Calculated properties

compound & space group & system & experiment & functional & remark & result \\
\hline
wurtzite InN & P63mc & (10-10) surface, 9.2 Å film & - & PBEsol & - & surface energy γ 1.35 J m⁻² \\
Na4Li2MnCl8 & I4/mmm, No. 139 & neutral antisite Na on the Li sublattice, 30-atom simulation cell, with respect to the elemental phases & - & PBE & - & formation energy E_f -0.21 eV \\
Sn3SSeTe & P3m1, No. 156 & - & - & r2SCAN & - & volume per atom 28.5 Å^3/atom \\
Ba2PCl & R-3m, No. 166 & - & - & r2SCAN & - & ΔE_f -1.96 eV per atom \\
CrGe2Se2S & Immm, No. 71 & - & - & PBEsol & - & ΔE_f -0.22 eV per atom \\
half-Heusler NiZnSb & - & Ag substitutional on Ni, 1 in every 8 substituted & - & MACE-MPA-0 (machine-learned potential) & - & substitution energy 1.02 eV \\
monoclinic HfO2 & P2_1/c, No. 14 & - & a = 5.117, b = 5.175, c = 5.291 Å (on the paper's own axes) & PBE & - & lattice parameter along the a axis 5.167 angstrom; length of lattice vector b 5.218 angstrom; length of lattice vector c 5.343 angstrom; β (conventional cell) 99.73 ° \\
MnTe (11-20) surface & P6_3/mmc, No. 194 & t_film = 6.2 Å & - & PBEsol & not the ground state & average nearest-neighbour interatomic distance 2.664 angstrom; film thickness t from the outermost nuclear positions 4.391 angstrom; smallest interatomic separation 2.654 angstrom \\
GeO2 & - & (001)-oriented film, about 9 Å thick, with selenium in place of the outermost oxygen & - & r2SCAN & - & ionisation energy 6.63 eV \\
Co3Sn2S2 & R-3m, No. 166 & neutral antisite S on the Co sublattice, 28-atom simulation cell, with respect to the elemental phases & - & MACE-MPA-0 (machine-learned potential) & - & formation energy E_f 2.74 eV \\
Ti4Ni4Si3Ge & P-43m, No. 215 & - & - & r²SCAN+rVV10 & - & calculated bandgap 0.84 eV \\
SrPbHfTiO6 & I-4, No. 82 & - & - & mBJ & doubtful & electron band mass 1.12 m₀ \\